GaInSe4Zn in I-4
functional: PET-OMAD-S (machine-learned potential)
Debye temperature derived from elastic moduli: 226.8 K

SnTi2 in P63/mmc
functional: PET-OMAD-S (machine-learned potential)
cell volume per atom: 17.7 Å3/atom
observed: volume = 17.81 Å³/atom (diffraction)

GaN3ScY in P3m1
functional: DFT-LDA
CBM effective mass: 0.35 mₑ

orthorhombic SiS2 in Ibam, +2.4% uniaxial strain along [100]
functional: r2SCAN+rVV10
cell volume per atom: 24.3 Å3/atom
observed: unstrained SiS2 (Ibam): volume = 24.65 Å³/atom (diffraction)

Al3W2 in I4/mmm, on the lattice of Ru2Al3
functional: DFT (r2SCAN)
ρλ product along [001]: 10.35 10⁻¹⁶ Ω m²

rorisite (CaClF) in P4/nmm
functional: DFT-LDA
cell volume per atom: 16.1 Å3/atom
observed: volume = 17.23 Å³/atom (diffraction)

ordered In0.5Al0.5P in P-4m2, -3.6% uniaxial strain along [100]
functional: PET-OMat-S (machine-learned potential)
strain energy: 10.19 meV/atom
uniaxial tensile stress (negative in compression): -3.930 GPa

ordered Ga0.5Al0.5P in P3m1, +2% biaxial strain in the (0001) plane
functional: rev-vdW-DF2
cell volume per atom: 21.3 Å3/atom

ScYAlN3 in P3m1
functional: DFT (PBEsol)
remark: doubtful: the gap is so narrow that the bands may be inverted
CBM effective mass: 0.27 mₑ

cristobalite-type BAsO4 in I-4
functional: DFT (PBEsol)
computed smallest valence-to-conduction band gap at the same k-point: 4.805 eV

zinc-blende SiGe in F-43m, +1% biaxial strain in the (001) plane, other dimensions held
functional: GW (G0W0 from PBEsol)
computed band gap: 0.90 eV
observed: Si0.5Ge0.5 (alloy, amorphous): optical gap = 1.45 eV (film, hydrogenated a-Si,Ge:H, about 50 at.% Ge, glow discharge, Tauc plot)

magnesium carbodiimide in R-3m, +2.4% biaxial strain in the (0001) plane
functional: BLYP
CBM effective mass: 0.92 mₑ